[HSEsol] Hf-Ta-W-Mo compound HfTaWMo (Pmmm, No. 47), at the lattice parameters of TiTaWMo: softest optical mode frequency at q = 0 (negative if unstable) = 133.1 cm-1
[rev-vdW-DF2] CaBr2 (calcium bromide) (R-3m, No. 166), at the lattice parameters of CaCl2: theoretical minimum direct band gap = 4.504 eV
[HSE06+D3(BJ)] Al3 Ga1 S1 Se1 Te2 (Cm, No. 8) (remark: doubtful): m_e* = 0.37 m₀
[r2SCAN] Br4 Ge1 K2 (C2/m, No. 12), biaxial ε_∥ = +1%, (001) plane: softest optical mode frequency at q = 0 (negative if unstable) = -77.02 cm-1, orientationally averaged electronic relative permittivity ε_r,∞ = 3.689, isotropically averaged refractive index n(λ → ∞) = 1.921
[r2SCAN] As1 Au2 Cs4 P1 (Amm2, No. 38) (remark: doubtful): orientationally averaged electronic relative permittivity ε_r,∞ = 6.307, isotropically averaged refractive index n(λ → ∞) = 2.511
[r2SCAN] Ge1 Si3 Sn6 (R3m, No. 160), under uniaxial strain of +1% in the [11-20] direction: mean strain normal to the load axis = -0.257 %
[LDA] Mo1 S4 Te1 (P2/m, No. 10) (remark: doubtful: it includes the strain energy of another functional's geometry): E_f = -0.43 eV/atom
[vdW-DF-cx] Ag-Ni-Zn compound AgNiZn2 (P4/mmm, No. 123), at the lattice parameters of RhNiZn2: net spin moment = 0.00 μB/atom
[PBEsol] magnesium yttrium nickel phosphide (MgYNi2P2) (P-3m1, No. 164): average volume per atom = 15.2 Å^3/atom
[AM05] In2Al2PSb3 (R3m), -3% biaxial strain in the (0001) plane, other dimensions held: DOS within ~0.2 eV of E_F = 0.056 states/eV per atom, strain energy = 21.20 meV atom⁻¹, average in-plane normal stress (+ tensile, − compressive) = -4.055 GPa
[optB88-vdW] Pt2S2SeTe (Pm): DOS within ~0.2 eV of E_F = 0.191 states/eV per atom
[HSE06] YPt2Al3 (P6/mmm): E_f = -1.16 eV/atom
[HSE06] Au2AgPdIn2 (P-4m2): DOS within ~0.2 eV of E_F = 0.319 states/eV per atom, elastic constant C11 = 84.23 GPa, elastic constant C12 = 90.56 GPa, elastic constant C13 = 75.89 GPa, elastic constant C33 = 120.1 GPa, elastic constant C44 = 29.23 GPa
[LDA] Br5 Cs2 I1 Zr1 (I4mm, No. 107): harmonic mean of the directional hole effective masses = 0.898 m₀
[PBEsol] Ag-Ir-Zn compound AgIrZn2 (I-4m2, No. 119): DOS within ~0.2 eV of E_F = 0.443 states/eV per atom, Fermi velocity averaged over the Fermi surface = 5.898 10⁵ m/s, arithmetic mean of the Voigt and Reuss shear moduli = 22.36 GPa, E_Hill = 64.21 GPa, elastic constant C11 = 182.7 GPa, elastic constant C12 = 179.4 GPa
[HSE06] Mg2 S2 Se3 Te1 Zn4 (C2, No. 5): theoretical minimum direct band gap = 2.545 eV
[PET-OMat-S (machine-learned potential)] V-In compound V2In (I4/mmm, No. 139): average volume per atom = 16.3 Å^3/atom
[vdW-DF2] SiC (I212121), at 15 GPa: average volume per atom = 10.7 Å^3/atom; vs experiment: SiC (R3m) at ambient pressure: volume 10.33 Å³/atom (diffraction)
[WC] delafossite AgAlO2 (R-3m): theoretical minimum direct band gap = 2.831 eV
[PBEsol+DMFT] HfTaNi4Si4 (Cmmm), at 10 GPa: largest lasting magnetic moment of any d shell in the paramagnetic regime = 0.054 μ_B, maximum instantaneous local moment of a d shell = 0.947 μ_B, quasi-particle mass in units of the bare band mass = 1.117
[optPBE-vdW] calcium lanthanum magnesium arsenide (CaLaMg4As4) (C2/m, No. 12): DOS within ~0.4 eV of E_F = 0.307 states/eV per atom, mixing enthalpy with respect to P-3m1 CaMg2As2 and P-3m1 LaMg2As2 = 16.23 meV atom⁻¹
[MACE-MPA-0 (machine-learned potential)] CuPt-ordered InAlP2, +2% strain along [0001], no Poisson relaxation: strain energy = 4.469 meV atom⁻¹, σ_uniaxial (tensile > 0) = 3.000 GPa
[r2SCAN] Y-Ni-Ga compound Y2Ni2Ga (Immm, No. 71): longest Ni–X distance (X = first-shell neighbor) = 2.943 Å
[HSE06] rubidium mercury fluoride (Rb2HgF6) (Fm-3m, No. 225): E_f = -1.67 eV/atom